{"compound": "SrRu2As2", "space_group": "I4/mmm", "method": "DFT-PBEsol", "average volume per atom [Å3/atom]": 19}
{"compound": "NbRu5", "space_group": "P-62m", "method": "rev-vdW-DF2", "DOS near E_F (about ±0.2 eV) [states/eV per atom]": 1.001}
{"compound": "LuTaS4", "space_group": "C2/c", "system": "+1% uniaxial deformation along [001]", "method": "PET-MAD-S 1.6 (machine-learned potential)", "E(ε) − E(0) [meV/atom]": 0.846, "uniaxial stress (+ tensile, − compressive) [GPa]": 1.290}
{"compound": "NaLaYAg", "space_group": "P4mm", "method": "DFT-r2SCAN", "average volume per atom [Å3/atom]": 30}
{"compound": "Al3Ga2Sb2As3", "space_group": "Cm", "system": "-1% equibiaxial strain in (001)", "method": "PET-OMAD-S (machine-learned potential)", "min. optical phonon freq. at Γ (imag. as negative) [cm^-1]": 51.14}
{"compound": "Mg3HgSe2Te2", "space_group": "R3m", "method": "DFT (LDA)", "computed E_g [eV]": 0.4}
{"compound": "Fe2Si", "space_group": "P-3m1", "method": "HISS", "remark": "doubtful", "average volume per atom [Å3/atom]": 12}
{"compound": "ordered Mg0.25Cd0.75S", "space_group": "R3m", "method": "DFT-r2SCAN", "average volume per atom [Å3/atom]": 25}
{"compound": "Nb3IrPt2", "space_group": "P4/mmm", "method": "PET-OMat-S (machine-learned potential)", "min. optical phonon freq. at Γ (imag. as negative) [cm^-1]": 69.31}
{"compound": "ordered InP0.2As0.8", "space_group": "I-4", "method": "PBE0", "computed E_g [eV]": 1.1}
{"compound": "LaZrSbO6", "space_group": "P312", "method": "DFT-r2SCAN", "remark": "doubtful", "m_h* (harmonic average over directions) [m_0]": 2.117}
{"compound": "γ-phosphorus(V) nitride", "system": "under 8 GPa pressure", "method": "DFT-HSE06", "computed minimum vertical band gap [eV]": 4.809}
{"compound": "YAuP", "space_group": "P-6m2", "method": "DFT (LDA)", "average volume per atom [Å3/atom]": 19}
{"compound": "InAl2NSb2", "space_group": "Cm", "method": "DFT-HSE06", "average volume per atom [Å3/atom]": 23}
{"compound": "PbReF6", "space_group": "R-3", "method": "DFT-r2SCAN", "remark": "doubtful: it relaxed to a cell whose proportions differ from the given one's by over 8%; without LO-TO splitting", "highest phonon wavenumber at q = 0 (without LO–TO splitting) [cm^-1]": 616}
{"compound": "Ta2WB4", "space_group": "Immm", "method": "SevenNet-l3i5 (machine-learned potential)", "average volume per atom [Å3/atom]": 10}
{"compound": "orthorhombic barium indium oxide", "experimental value": "optical gap = 2.94 eV (at an unstated temperature, by diffuse reflectance spectroscopy, on a polycrystal)", "method": "DFT-HSE06", "computed minimum vertical band gap [eV]": 2.192}
{"compound": "AlB5P5As", "space_group": "Pm", "system": "-1% uniaxial deformation along [010]", "method": "HISS", "remark": "doubtful", "computed E_g [eV]": 0.6}
{"compound": "MgPb3Sn2Te6", "space_group": "C2/m", "system": "under 4 GPa pressure", "method": "DFT-r2SCAN", "average volume per atom [Å3/atom]": 30}
{"compound": "Ag2Pt3Zn", "space_group": "P4/mmm", "method": "PET-OMat-S (machine-learned potential)", "elastic stiffness coefficient c44 [GPa]": 55.94, "Poisson's ratio (Hill)": 0.375, "isotropic aggregate V_P [km/s]": 3.761, "S-wave velocity of the polycrystalline material [km/s]": 1.683, "Θ_D (elastic) [K]": 224.8}
{"compound": "Pt3CdAg", "space_group": "P2/m", "method": "DFT-r2SCAN", "enthalpy of formation [eV per atom]": -0.2}
{"compound": "RbKH2Cl4", "space_group": "I422", "method": "AFQMC", "cohesive energy (E_coh) [eV per atom]": 2.914}
{"compound": "AsP5", "space_group": "Cm", "method": "MACE-MPA-0+D3(BJ) (machine-learned potential)", "enthalpy of formation [eV per atom]": 0.0}
{"compound": "ordered AlSe0.5S0.5", "space_group": "P2/m", "method": "DFT-PBEsol", "static k value": 9}
{"compound": "MgLa4Ga", "space_group": "P4/mmm", "method": "DFT-r2SCAN", "volumetric mass density [g/cm³]": 5.717, "⟨d_NN⟩ [angstrom]": 3.324, "a-axis lattice constant [angstrom]": 3.980, "unit-cell edge length c [angstrom]": 11.91, "Ga-site bond length averaged over the 8 nearest neighbours [angstrom]": 3.244}
{"compound": "cubic antiperovskite Ca3GeO", "space_group": "Pm-3m", "system": "+0.75% uniaxial deformation along [001]", "experimental value": "Ca3GeO (Imma): optical gap = 0.8 eV (from a Tauc plot for a direct gap, at room temperature, by diffuse reflectance, on a pressed powder)", "method": "SCAN0", "computed E_g [eV]": 1.3}
{"compound": "Sn2Si3Ge3", "space_group": "Pm", "method": "PET-OMAD-S (machine-learned potential)", "isotropic aggregate V_P [km/s]": 4.837, "S-wave velocity of the polycrystalline material [km/s]": 2.695, "Θ_D (elastic) [K]": 308.1}
{"compound": "Rb4SeTe", "space_group": "R-3m", "method": "DFT-PBEsol", "elastic stiffness coefficient c33 [GPa]": 21.90, "elastic stiffness coefficient c44 [GPa]": 6.80, "Poisson's ratio (Hill)": 0.309, "isotropic aggregate V_P [km/s]": 2.584, "S-wave velocity of the polycrystalline material [km/s]": 1.360, "Θ_D (elastic) [K]": 126.5}
{"compound": "TiRh2Si", "space_group": "Fmmm", "method": "DFT-PBEsol", "remark": "doubtful: it relaxed to a cell whose proportions differ from the given one's by over 8%", "computed E_g [eV]": 0.0}
{"compound": "Au8Sn", "space_group": "I4/mmm", "method": "SOGGA", "remark": "doubtful", "DOS near E_F (about ±0.2 eV) [states/eV per atom]": 0.290}
{"compound": "indium orthoniobate (InNbO4)", "space_group": "F-43m", "method": "WC", "enthalpy of formation [eV per atom]": -2.0}
{"compound": "Rb2V2BrCl5", "space_group": "Amm2", "method": "DFT-PBEsol", "remark": "not the ground state; doubtful", "net magnetization [μ_B/atom]": 0.5}